First-principles data

Compound  Space group  System  Method  Remark  Result  lab value
Cu₃I₂Cl  No. 9  (010) face  the study of adsorption in HSE06 (starting from r2SCAN+rVV10's structures)  -  CO adsorption energy (HSE06) -0.60 eV  -
Cs₂NaSbI₆  No. 14  -  r2SCAN+rVV10  -  heat of formation -1.17 eV per atom  -
GaP (dopant: Mg, doping density: 10^17/cm³, growth: 700 °C at anion share 0.7)  -  -  VASP (PBEsol with hybrid band edges)  -  log₁₀ of the valence-band hole concentration in cm⁻³ 16.98; log10 of the compensating charge density in cm⁻³ 14.68; log₁₀(solubility/cm⁻³) 17.26; dopant chemical potential relative to saturation -0.0998 eV  -
10% GaP-alloyed GaAs:Be (N_Be = 10^16.91 cm⁻³, T_growth = 800 °C, anion share = 0.5)  -  -  Ours   (r2SCAN)  -  log₁₀ of the valence-band hole concentration in cm⁻³ 16.89; dopant chemical potential relative to saturation -1.35 eV  -
RbCl  No. 221  -  r2SCAN+rVV10  -  atomic volume 29.3 Å³/atom  RbCl (Fm-3m): volume 35.60 Å³/atom (diffraction)
ATO-type SiO2 at 310 K and 1 bar  -  Xe alone  VASP (rev-vdW-DF2)  -  isosteric heat of adsorption (Qst) 35.7 kJ mol⁻¹; migration barrier through the crystal 0.688 RT; log10 of the Henry coefficient KH in mol/(kg bar) 1.90  -
Be(OH)₂  No. 115  -  r2SCAN+rVV10  -  net magnetization 0.00 Bohr magnetons per atom  -
TlHfF₇  No. 102  -  r2SCAN  -  atomic volume 15.1 Å³/atom  -
Rh3In2Ge5  I4/mmm  -  r2SCAN  -  atomic volume 17.5 Å³/atom  -
Si: silicon with 3 Au added and 1 Si removed, in charge state −1, structure 54df7b  -  -  Ours   (PBEsol)  -  energy relative to the initial configuration -0.72 eV  -
K₃YSi₂O₇  No. 194  -  r2SCAN  -  heat of formation -2.94 eV per atom  -
ScZrF7  P1  -  r2SCAN  -  volumetric mass density 3.76 g/cc; E_coh 5.87 eV per atom  -
TlPO₄  No. 62  -  r2SCAN  -  volumetric mass density 6.18 g/cc; signed distance to the hull of all other phases (positive above) -20 meV atom⁻¹; E_coh 4.57 eV per atom  -
beta-GaO(OH)  -  -  HSE06  -  calculated Eg 5.21 eV  GaO(OH) (α, Pnma): optical gap 5.27 eV (direct allowed transition, sol-gel dip-coated film on quartz, UV-VIS absorption)
TlV₆S₈  No. 147  -  r2SCAN  -  net magnetization 0.00 Bohr magnetons per atom  -
ZnS–ZnSe alloy (15% ZnSe) doped with Na to 10^17 cm⁻³, grown at 775 °C, anion share 1 and a hydrogen partial pressure of 10^−1 bar, with a post-growth anneal at 500 °C  -  -  Ours   (r2SCAN)  hydrogen from H2 or its compound with the anion, whichever gives it the lower chemical potential; in holes, at the solubility limit  log10 of the doping limit in cm⁻³ 17.10  -